Computed values

Compound & Symmetry & System & Method & Remark & E_vac − E_F [eV] & observed \\
\hline
(100)-oriented tetragonal HfNi2Si2 surface & I4/mmm, no. 139 & 9.3 Å thick & PBEsol & - & 4.7 & - \\
trigonal VSe2 & P-3m1, no. 164 & 2D slab, N = 2 layers & PBE+D3(BJ) & not the ground state & 5.0 & VSe2 (P-3m1): work function 5 eV (film, 1 layer, 300 K, synchrotron photoemission) \\
(100)-oriented monoclinic FeVSi2 surface & P21, no. 4 & 13.7 Å thick & PBEsol & doubtful & 3.8 & - \\
GeMoO3 & - & 2D slab & PBEsol & - & 4.8 & - \\
AgCuAl2 & R3m & (11-20) surface, 8.6 Å film & PBEsol & - & 3.9 & - \\
TiSSe & P3m1 & sheet, 1 layer & optB88-vdW & doubtful & 5.7 & - \\
Ta2GaC & - & (10-10) film, about 8 Å thick (on the ordered crystal's own axes), with Mg for the outermost Ga & PBE & - & 3.5 & - \\
(110)-oriented Ag surface & - & 5.7 Å thick & LDA & - & 4.6 & work function 4.5 eV (single crystal, (110) face) \\